Computed values

crystal, space group, case, method, remark, result, observed
Cs2HfF4Br2, C2/m, -, HSE06, -, calculated smallest direct gap 6.347 eV, -
Hf6Bi2P, P-62m, -, MACE-MPA-0 (machine-learned potential), -, single-crystal elastic constant C44 89.83 GPa; Hill-averaged Poisson ratio 0.294; polycrystalline longitudinal sound velocity 4.072 km s⁻¹; polycrystalline transverse sound velocity 2.199 km s⁻¹; θD from elastic constants 264.1 K, -
titania (TiO2), P63/mmc, under an applied pressure of 2 GPa, LAK, -, average volume per atom 24.3 Å³ per atom, TiO2 (P42/mnm) at ambient pressure: volume 10.41 Å³/atom (diffraction)
Ni5Ge, C2/m, "under biaxial strain of +2% in the (100) plane, other dimensions fixed", PET-OMat-S (machine-learned potential), -, strain energy 11.41 meV per atom; mean in-plane stress (negative in compression) 7.785 GPa, -
HfRe2S3Se2Te, Cm, "(001) biaxial strain, ε = -1.6%", r2SCAN+rVV10, -, average volume per atom 20.3 Å³ per atom, -
WSSe, P3m1, P3m1 order with 13% unlike pairs, PET-MAD-S 1.6+D3(BJ) (machine-learned potential), -, average volume per atom 19.2 Å³ per atom, -
MgHf4Co5, P4/mmm, -, MS0, -, density of states within about 0.2 eV of the Fermi energy 1.107 states/eV per atom, -
carbon dioxide (CO2), P42/mnm, -, G0W0+BSE, -, binding energy Eb of the lowest-energy direct exciton 4.611 eV; 589 nm refractive index with excitonic contributions included 1.479, "CO2 (cubic): refractive index 1.4 (at 589 nm, solid CO2)"
Ca3CoO6, Fm-3m, -, PBEsol, -, formation energy from the elements -1.96 eV per atom, -
Sr2SBr2, R-3m, -, r2SCAN+rVV10, -, formation energy from the elements -2.54 eV per atom, -
YSc2InN4, P2/m, -, PBEsol, -, polycrystalline transverse sound velocity 4.611 km s⁻¹; θD from elastic constants 658.4 K, -
CrNi6Sb, P4/mmm, -, r²SCAN, "doubtful: the cells may be in different spin or electronic states, so their differences needn't come from the stated change", density of states within about 0.2 eV of the Fermi energy 0.970 states/eV per atom; spin polarization near the Fermi level 36.42 %; largest local magnetic moment (spin contribution) 2.731 μB, -
cubic rubidium cadmium trifluoride, -, -, SevenNet-0 (machine-learned potential), -, average volume per atom 18.3 Å³ per atom, -
Ni3CoSn3, Cm, -, HSE06, doubtful: it includes the strain energy of another functional's geometry, formation energy from the elements -0.10 eV per atom, -
Mg4CuGa, I422, under an applied pressure of 2 GPa, PBEsol, -, spectral reflectance at 589 nm 82.07 %; n(589 nm) 1.453; optical constant k at λ = 589 nm 5.138; n(193 nm) 0.307; optical constant k at λ = 193 nm 1.636, -
Mg3La3Pt2Li, P-62m, -, r²SCAN, -, theoretical density 6.682 g cm⁻³; average nearest-neighbour interatomic distance 2.968 angstrom; lattice parameter a 7.845 angstrom; c-axis lattice parameter 4.135 angstrom; avg. NN distance at the Li site (6 neighbors) 2.829 angstrom, -
SrMnTeO6, P312, -, r²SCAN, -, average volume per atom 13.4 Å³ per atom, -
Cr2Pt9Cu, I4/mmm, "I4/mmm site ordering, fraction of unlike pairs = 67%", r²SCAN, doubtful: it includes the strain energy of another functional's geometry, formation energy from the elements -0.25 eV per atom, -
MnMo7, P4/mmm, "(100) biaxial strain, ε = +0.8%", r²SCAN, -, density of states within about 0.2 eV of the Fermi energy 0.657 states/eV per atom; spin polarization near the Fermi level 22.74 %; largest local magnetic moment (spin contribution) 2.975 μB, -
Ru, Fm-3m, +0.5% biaxial strain in the (111) plane, rSCAN, -, average volume per atom 13.7 Å³ per atom, unstrained Ru (P63/mmc): volume 13.55 Å³/atom (diffraction)
Pd2AgCu3, P4/mmm, -, r2SCAN+D3(BJ), -, formation energy from the elements -0.07 eV per atom, -
Cu2CdSiTe4, Ama2, -, TM, doubtful, average electron effective mass 0.12 mₑ, -
YMn2SnSi, I4mm, -1% [110] uniaxial strain, PBEsol, -, ⟨ε⊥⟩ 0.244 %, -
Zn6SSe2Te3, Amm2, -, MS1, doubtful: it includes the strain energy of another functional's geometry, formation energy from the elements -0.54 eV per atom, -
Al7N2P5, I-4m2, -, LAK, -, average volume per atom 17.2 Å³ per atom, -
PtNi3Ge2, P3m1, -, PET-OMat-S (machine-learned potential), without LO-TO splitting, highest Γ-point phonon frequency 283 cm^-1, -
SnPtS4, P3m1, -3% biaxial strain in the (0001) plane, PET-OMAD-S+D3(BJ) (machine-learned potential), doubtful: it relaxed to a cell whose proportions differ from the given one's by over 8%, strain energy 20.21 meV per atom; mean in-plane stress (negative in compression) -5.835 GPa, -
U2Ni3Al, P63/mmc, "uniaxial ε_[11-20] = +2.4%, ε⊥ = 0", r²SCAN, doubtful, strain energy 5.204 meV per atom; applied uniaxial stress (σ > 0 for tension) 4.484 GPa, -
MgLa2FeO6, C2/m, under an applied pressure of 4 GPa, HSE06, -, calculated band gap Eg 2.79 eV, -
SrPtPb, P213, -, BEEF-vdW, -, density of states within about 0.4 eV of the Fermi energy 0.595 states/eV per atom, -
CaFe7O12, Im-3, on the lattice of CaZn7O12, PBEsol, -, spectral reflectance at 589 nm 31.90 %; n(589 nm) 2.135; optical constant k at λ = 589 nm 1.647; n(193 nm) 1.330; optical constant k at λ = 193 nm 1.211, -
NiAg2Cu4, R3m, at 15 GPa, r²SCAN, -, ΔV/V0 -8.052 %, -